Calculated properties

Within HSE03, tetragonal Zn$_{2}$Co$_{2}$N (space group P4/mmm) is found to have a volume of 11.6 Å³/atom.
rhombohedral CsAlC$_{2}$O$_{6}$ (space group R$\bar{3}$) was studied in GGA-PBEsol, where its volume equals 13.0 Å³/atom.
rhombohedral SrAu (space group R$\bar{3}$m) was studied in PBEsol+D3(BJ) (remark: doubtful: it relaxed to a cell whose proportions differ from the given one's by over 8%), where its volume equals 31.9 Å³/atom. Measurements on SrAu (P21/m) find a volume of 29.10 Å³/atom (diffraction).
Within GGA-PBEsol, trigonal MgZn$_{5}$S$_{3}$Se$_{3}$ (space group P3m1) ((0001) biaxial strain, ε = +1.2%) is found to have a volume of 21.7 Å³/atom.
Within GGA-PBEsol, monoclinic CsH$_{2}$N (space group P2$_{1}$/m) is found to have a volume of 17.1 Å³/atom.
trigonal GeZr$_{2}$S$_{3}$Se$_{3}$ (space group P3m1) was studied in LDA, where its volume equals 21.4 Å³/atom.
rhombohedral MgZn$_{2}$S$_{3}$ (space group R3m) was studied in GGA-PBEsol, where its volume equals 20.3 Å³/atom.
Within PET-OMat-S (machine-learned potential), monoclinic V$_{4}$Ni (space group C2/m) ((001) biaxial strain, ε = -1.5%) is found to have a volume of 12.7 Å³/atom.
ErWO4 (space group Cmmm) was studied in HSE, where its volume equals 12.8 Å³/atom.
Within GFN1-xTB (tight binding), zinc-blende SiGe ((111) biaxial strain, ε = +3.6%) is found to have a volume of 24.4 Å³/atom.
α-cristobalite GeO$_{2}$ was studied in PET-OMAD-S (machine-learned potential), where its volume equals 14.8 Å³/atom. In the lab, GeO2 (P42/mnm) shows a volume of 9.21 Å³/atom (diffraction).
monoclinic InAl$_{3}$Ga$_{2}$N$_{6}$ (space group Cm) was studied in r2SCAN+D3(BJ), where its volume equals 11.4 Å³/atom.